First-principles data

* Hf2Zr3O10 [C2/m]: r²SCAN energy of formation -3.79 eV/atom
* AsLi$_{2}$NbO$_{6}$ [R3, No. 146], ε_[0001] = +3%, uniaxial: PBE theoretical smallest direct gap 2.650 eV
* Ga$_{3}$InO$_{8}$Zn$_{2}$ [R-3m, No. 166]: MACE-MPA-0 (machine-learned potential) elastic constant C44 61.50 GPa, Poisson's ratio (Hill average) 0.310, longitudinal speed of sound in a polycrystal 6.435 km/s, transverse speed of sound in a polycrystal 3.376 km/s, elastic Debye temperature 499.2 K
* Cd3SeTe2 [Imm2], +1.5% biaxial strain in the (010) plane: WC mean electron mass 0.05 m_e
* Sc3InN4 [Cmmm]: revPBE hole mass (harmonic mean over directions) 0.442 m_e
* CuSe$_{3}$ [P4/mmm, No. 123]: r2SCAN+D3(BJ) (remark: doubtful) density of states within about 0.2 eV of the Fermi level 0.341 states/eV per atom, mean Fermi velocity 12.40 10⁵ m/s
* LiMoO$_{8}$P$_{2}$ [P2$_{1}$/c, No. 14]: PBE shortest distance from O to its first shell of neighbours 1.481 Å, longest distance from O to its first shell of neighbours 1.601 Å
* MoS$_{8}$Sn$_{3}$ [R-3m, No. 166], -3.6% (11-20) biaxial strain: RPBE (remark: doubtful: the run may have ended in a false, metastable or unconverged electronic or spin state) density of states within about 0.4 eV of the Fermi level 0.466 states/eV per atom, largest spin moment on one atom 0.000 μB
* NaO$_{6}$Sn$_{2}$Y [P4/mmm, No. 123]: LDA (remark: doubtful: it includes the strain energy of another functional's geometry) energy of formation -2.21 eV/atom
* AuHf$_{2}$ [I4/mmm, No. 139], -1.5% (001) biaxial strain: LDA density of states within about 0.2 eV of the Fermi level 0.401 states/eV per atom, mean Fermi velocity 4.927 10⁵ m/s
* boron nitride [P-6m2, No. 187], ε_[11-20] = -0.5%, uniaxial: rev-vdW-DF2 lowest optical phonon at the zone centre (negative if imaginary) 47.03 cm⁻¹
* S$_{3}$SeV$_{2}$ [P-6m2, No. 187], -1.5% (0001) biaxial strain: PBE+D3(BJ) lattice constant a 3.132 Å, lattice constant c 23.66 Å, density 4.577 g/cm³, mean distance to the nearest neighbour 2.368 Å, shortest distance from S to its first shell of neighbours 2.340 Å, longest distance from S to its first shell of neighbours 2.344 Å
* zirconium ditelluride [P-3m1, No. 164], at the lattice parameters of TiTe$_{2}$: PBE+D3(BJ) mean distance to the nearest neighbour 2.838 Å, mean distance from the Zr site to its 6 nearest neighbours 2.838 Å
* alpha-germanium monotelluride [R3m, No. 160], -2.4% (0001) biaxial strain: PBEsol (remark: doubtful: the gap is so narrow that the bands may be crossed or inverted) theoretical smallest direct gap 0.352 eV
* Cs2TaNbO6 [P4/mmm]: PBEsol (remark: doubtful) hole mass (harmonic mean over directions) 0.572 m_e
* lithium metaarsenate [R3m, No. 160]: PBE+D3 energy of formation -1.19 eV/atom
* HfSnSe4 [P-3m1]: GLLB-SC hole mass (harmonic mean over directions) 0.574 m_e
* Eu3MnAg5 [R-3]: PBE+U net moment 0.00 μB/atom
* S$_{3}$Se$_{4}$Sn$_{2}$TeZr$_{2}$, two-dimensional structure: HSE06@PBE (remark: doubtful) ionization energy 6.31 eV
* C$_{6}$Si$_{5}$Sn [P3m1, No. 156], -1.6% (0001) biaxial strain: TPSS mean electron mass 0.50 m_e
* Cr3Ru3P2 [Pm]: r²SCAN density of states within about 0.2 eV of the Fermi level 0.799 states/eV per atom
* AlNiTa [Amm2, No. 38]: PBE net moment 0.00 μB/atom
* C$_{3}$Ge$_{5}$ [Amm2, No. 38], at 10 gigapascals: GFN1-xTB (tight binding) (remark: doubtful: it relaxed to a cell whose proportions differ from the given one's by over 8%) volume 14.7 Å³/atom
* Al$_{4}$As$_{3}$Sb [Pmm2, No. 25], -2.4% (100) biaxial strain: PBE (remark: doubtful) mean electronic relative permittivity 10.29
* BaClNNa$_{2}$ [P4/mmm, No. 123]: PBEsol density 3.235 g/cm³, mean distance to the nearest neighbour 2.612 Å, lattice constant a 4.683 Å, lattice constant c 5.449 Å, mean distance from the Cl site to its 12 nearest neighbours 3.499 Å
* Cd$_{2}$La [P6/mmm, No. 191]: LDA (remark: without LO-TO splitting) top optical phonon 143 cm-1
* W2Se3Te [Imm2], Imm2 order with 29% unlike pairs: optB88-vdW theoretical smallest direct gap 0.858 eV
* MgCd2Zn2Se5 [C2/m]: MACE-MPA-0 (machine-learned potential) energy of formation -0.59 eV/atom
* MgNb2O6 [P-421m], +0.75% uniaxial strain along [110]: PBE volume 11.9 Å³/atom; vs experimental value: unstrained MgNb2O6 (Pbcn): volume = 11.31 Å³/atom (diffraction)
* RbNaH2 [P4/mmm]: PET-OMAD-S (machine-learned potential) volume 20.9 Å³/atom
* N$_{4}$Nb$_{2}$TiZr [C2/m, No. 12], ε_[100] = +2%, uniaxial: MACE-MPA-0 (machine-learned potential) volume 11.0 Å³/atom
* AsGa$_{2}$Sb [P3m1, No. 156]: PBEsol+D3 theoretical band gap 0.00 eV; vs experimental value: GaAs0.5Sb0.5 (alloy, F-43m): band gap = 0.81 eV